First-principles data

| formula | space group | system | functional | remark | result | observed |
|---|---|---|---|---|---|---|
| In$_{2}$CuAuO$_{4}$ | P-6m2, No. 187 | pressure: 4 GPa | HISS | - | computed direct band gap 3.737 eV | - |
| ordered Mg$_{0.5}$Zn$_{0.5}$O | Cmmm, No. 65 | -0.75% (001) biaxial strain | r²SCAN0 | - | computed direct band gap 4.799 eV | Mg0.5Zn0.5O (alloy, P63mc): band gap = 4.5 eV (film) |
| CdZn4Se5 | R3m | -1.5% biaxial strain in the (0001) plane | revM11 | doubtful: the k-mesh, or the interpolation on it, may be too coarse | computed direct band gap 7.703 eV | Cd0.2Zn0.8Se (alloy, zincblende, F-43m): band gap = 2.37 eV (film, 300 K, spectroscopic ellipsometry) |
| LuBrI$_{2}$ | P2$_{1}$/m, No. 11 | +0.75% (010) biaxial strain | HSE06+D3(BJ) | - | computed direct band gap 3.393 eV; strain energy 0.318 meV atom⁻¹; avg. in-plane stress (+ = tension) 0.198 GPa | - |